Calculated properties

MnPt$_{4}$Ni$_{4}$ [I4/mmm]
functional: DFT-HSE06
remark: doubtful
volume: 14 Å³ per atom

C$_{6}$H$_{2}$Cl$_{2}$O$_{4}$ [P2$_{1}$/c]
functional: PET-OMat-S+D3(BJ) (machine-learned potential)
volume: 12 Å³ per atom
expt.: volume 12.31 Å³/atom (100 K, diffraction)

CdGePSb [Pc], P1 order with 50% unlike pairs
functional: DFT-r2SCAN
density: 5.214 g/cm³
mean distance to the nearest neighbour: 2.485 Å
lattice constant a: 7.238 Å
lattice constant b: 8.603 Å
lattice constant c: 7.207 Å
β of the conventional cell: 106.5 °

NaC [I41/acd]
functional: LAK
theoretical smallest direct gap: 3.848 eV

Zn$_{2}$SSe [Cm], +0.5% uniaxial strain along [100]
functional: HSE06@PBE
theoretical band gap: 2.7 eV

Ge$_{6}$Se$_{5}$Te [C2/m], at 0.5 GPa
functional: DFT-r2SCAN
volume: 23 Å³ per atom

GeGaBiSe [P3m1]
functional: revPBE0
theoretical smallest direct gap: 1.146 eV

Bi$_{4}$S$_{3}$Te$_{3}$ [Cm], -3% biaxial strain in the (0001) plane
functional: r²SCAN+D3(BJ)
hole mass (harmonic mean over directions): 0.467 m_e
energy relative to the unstrained cell: 15.70 meV/atom
mean in-plane stress, positive in tension: -2.846 GPa